First-principles data

Compound	Symmetry	Case	Functional	Remark	Result	experiment
cubic Ba1 Ca1 Nb1 O6 Ta1	F-43m, #216	-	rSCAN	-	near-Fermi-level density of states (DOS, window half-width ≈ 0.2 eV) 0.264 states/eV per atom	-
rhombohedral Mn3 Se6 V1	R-3, #148	-0.8% biaxial strain parallel to (0001)	SevenNet-0 (machine-learned potential)	-	ΔE vs. the undeformed cell 0.658 meV per atom; ⟨σ∥⟩ (tension positive) -0.624 GPa	-
tetragonal gadolinium ditelluride	P4/nmm, #129	uniaxially strained by -1% along [001]	PBEsol	-	magnetic moment 2.31 μB/atom	-
K2NiF4-type Ba2ZrO4	-	sheared by +1.5% between the [001] and [100] axes	HSE06	-	calculated band-gap energy 4.63 eV	-
monoclinic Ca2 In1 Ir1 O6	C2/m, #12	-	MACE-MPA-0 (machine-learned potential)	-	Hill shear modulus 44.90 GPa; polycrystalline Young's modulus (Hill) 121.3 GPa; Poisson's ratio νH in the Hill approximation 0.350; polycrystalline P-wave velocity 5.582 km/s; speed of sound (shear waves, polycrystal) 2.679 km/s; Debye temperature from elastic constants 383.1 K	-
monoclinic In4 S2 Se3	C2/m, #12	-	PET-OMat-S (machine-learned potential)	-	incompressibility 40 GPa	-
HgBe7S5Se3	P3m1	-	HSE06	-	strong-absorption edge at α = 10 × 10⁴ cm⁻¹ 4.663 eV; R(589 nm) 18.22 %; index of refraction n for 589 nm light 2.488; extinction coefficient κ (λ = 589 nm) 0.059; index of refraction n for 193 nm light 3.384; extinction coefficient κ (λ = 193 nm) 0.804	-
tetragonal ordered In0.5Ga0.5Bi	I-42d, #122	+3.6% biaxial strain parallel to (001)	PBEsol	-	near-Fermi-level density of states (DOS, window half-width ≈ 0.2 eV) 0.104 states/eV per atom; ΔE vs. the undeformed cell 12.43 meV per atom; ⟨σ∥⟩ (tension positive) 1.601 GPa	-
wurtzite cuprous hydride	-	biaxially strained by +2.4% in the (0001) plane, cell otherwise fixed	PBEsol	-	direction-averaged hole mass mh (harmonic mean) 0.459 mₑ; ΔE vs. the undeformed cell 6.548 meV per atom; ⟨σ∥⟩ (tension positive) 5.840 GPa	-
monoclinic Cu2 Ga2 La3	C2/m, #12	-	r2SCAN	-	a 11.22 Å; b-axis length 4.487 Å; lattice constant c 7.424 Å; theoretical density 6.503 g/cm^3; mean nearest-neighbour (NN) spacing 2.767 Å; conventional unit-cell parameter β 111.0 degrees	-
orthorhombic Al3 Nb1 Ru4	Cmmm, #65	-	SG4	doubtful: it includes the strain energy of another functional's geometry	heat of formation -0.64 eV per atom	-
tetragonal Ba1 Ca1 Pt1	P4/nmm, #129	-	BLYP	doubtful	near-Fermi-level density of states (DOS, window half-width ≈ 0.2 eV) 0.532 states/eV per atom	-
orthorhombic P2 Sc1 Zr1	Imma, #74	-	r2SCAN	-	near-Fermi-level density of states (DOS, window half-width ≈ 0.4 eV) 0.336 states/eV per atom; energy per atom referenced to the R-3m atomic arrangement -0.071 meV per atom	-
monoclinic Cd5 Hg1 S5 Se1	Cm, #8	-	PBEsol	-	average volume per atom 25.5 Å3/atom	-
trigonal F6 Mg1 Mo1	P-31c, #163	biaxially strained by +1.6% in the (0001) plane, cell otherwise fixed	r2SCAN	-	magnetic moment 0.25 μB/atom	-
tetragonal Ag3 Zr1	P4/nmm, #129	-	PET-MAD-S 1.6 (machine-learned potential)	without LO-TO splitting	top zone-centre optical mode 190 1/cm	-
tetragonal Al1 Pd6 Ta1	P4/mmm, #123	uniaxially strained by +2% along [001]	EAM (force field)	-	average volume per atom 15.5 Å3/atom	-
tetragonal Cu2 Mn1 Ni5	I4/mmm, #139	-	PBEsol	-	heat of formation -0.02 eV per atom	-
alpha-CTa2	P-3m1, #164	-	PET-OMat-S (machine-learned potential)	-	average volume per atom 13.9 Å3/atom	volume 13.77 Å³/atom (293 K, diffraction)
alpha-AgGaO2	R-3m	-	BLYP	-	heat of formation -1.28 eV per atom	-
monoclinic Br1 F1 Ge1	P2_1/m, #11	in the SnFBr lattice	rVV10	-	mean nearest-neighbour (NN) spacing 2.209 Å; average distance from the Ge site to its 3 nearest neighbors 2.252 Å	-
hexagonal Br3 Co1 H4 N1	P6_3, #173	-	PBEsol+DMFT	-	max. long-lived d moment (PM state) 2.917 μ_B; largest instantaneous d-shell magnetic moment 2.933 μ_B	-
rhombohedral Mg3 O6 W1	R3, #146	-	optB88-vdW	-	heat of formation -2.88 eV per atom	-
tetragonal Ge1 Ni4 Ti1 Zn2	P4/mmm, #123	-	PBEsol	-	average volume per atom 12.0 Å3/atom	-
tetragonal dimolybdenum phosphide	I4/mcm, #140	in the Mo2B lattice	r2SCAN	-	near-Fermi-level density of states (DOS, window half-width ≈ 0.2 eV) 0.578 states/eV per atom	-
tetragonal Ba2 La2 O5	P4/mmm, #123	-	r2SCAN	-	heat of formation -3.16 eV per atom	-
tetragonal Au4 Ni1	I4/mmm, #139	in the Pd4Ni lattice	PBEsol	-	near-Fermi-level density of states (DOS, window half-width ≈ 0.2 eV) 0.452 states/eV per atom	-
Ir5Ni3	I-4m2	-	PBEsol	-	average volume per atom 12.8 Å3/atom	-
monoclinic Ag2 As2 Cu1 Fr3	C2/m, #12	-	HSE06	-	calculated smallest direct gap 1.949 eV; direction-averaged hole mass mh (harmonic mean) 0.938 mₑ	-
monoclinic Fe2 Hf3 Si4	C2/m, #12	-	PET-OMat-S (machine-learned potential)	-	lowest Γ-point phonon frequency excluding acoustic modes (imaginary reported as negative) 95.72 1/cm	-
BaLaP2O8	P-3m1	-	PBEsol	-	heat of formation -2.71 eV per atom	-
cubic Hf1 Pb1 S3	Pm-3m, #221	-	HLE16	doubtful	direction-averaged hole mass mh (harmonic mean) 0.977 mₑ	-